| Crystal | Space group | Case | experiment | Method | Remark | Result |
|---|---|---|---|---|---|---|
| monoclinic AlAs$_{12}$Ga$_2$In$_9$ | Cm | - | - | GGA-PBE | - | average distance from Al to its 4 nearest neighbors 2.554 Å; average distance from Ga to its 4 nearest neighbors 2.569 Å |
| hexagonal CGeSiSn | P6$_3$mc | gallium incorporated on the germanium sublattice, 1 in 8 | - | GGA-PBEsol | - | substitutional energy 0.22 eV |
| α-cristobalite germanium dioxide | - | bismuth incorporated on the germanium sublattice, 1 in 8 | - | GGA-PBE | - | cell spin magnetic moment 1 μ_B; maximum atom-resolved spin moment 0.178 μ_B |
| Si2GeSn | R3m | (11-20) surface, 6.2 Å film, hydrogen-capped | - | GGA-PBEsol | - | electron affinity χ 3.42 eV |
| ZnTe | F-43m | (110) surface, 6.6 Å film | ionisation energy 5.76 eV ((110) face) | HSEsol | - | ionization energy 5.86 eV |
| tetragonal NNbO(110) surface | I4$_1$md | 7.0 Å film | - | LAK | doubtful: it includes the strain energy of another functional's geometry | γ$_{surf}$ 1.55 J/m^2 |
| Nb | - | (001) film, about 10 Å thick, with Ti for the outermost Nb | - | DFT-LDA | - | density of states N(E) averaged over approximately E$_F$ ± 0.2 eV 1.306 states/eV per atom |
| corundum-type indium sulfide(0001) surface | - | 5.8 Å film | - | DFT-LDA | - | electron affinity χ 4.82 eV |
| tetragonal Br$_4$Cl$_2$Cs$_2$PbSn | I4/mmm | - | - | r²SCAN | - | electron band mass 0.19 m_0 |
| tetragonal zirconium silicon selenide (ZrSiSe) | P4/nmm | (001)-oriented surface, 16.7 Å film | - | r²SCAN | - | theoretical electronic band gap 0.00 eV |
| zinc-blende InAs | F-43m | (110) surface, 4.3 Å film | ionisation energy 5.37 eV (single crystal, (110) face, 1x1 surface) | GGA-PBE | - | ionization energy 5.02 eV |
| orthorhombic As$_2$CrFe(010) surface | Pmc2$_1$ | 18.1 Å film | - | GGA-PBEsol | - | γ$_{surf}$ 2.00 J/m^2 |
| tetragonal tungsten disilicide(001) surface | - | 15.7 Å film | - | GGA-PBE | - | γ$_{surf}$ 2.50 J/m^2 |
| cubic Al$_4$AsN$_3$ | P$\bar{4}$3m | silicon incorporated on the nitrogen sublattice, 1 in 12 | - | GGA-PBE | doubtful | cell spin magnetic moment 0.259 μ_B; maximum atom-resolved spin moment 0.017 μ_B |
| β-cesium chromium trichloride(100) surface | - | 12.4 Å film | - | r²SCAN | not the ground state | electron affinity χ 2.71 eV |
| hexagonal hafnium diboride | - | neutral hafnium vacancy, 24-atom cell, Hf-rich | - | GGA-PBEsol | - | energy of formation 5.90 eV |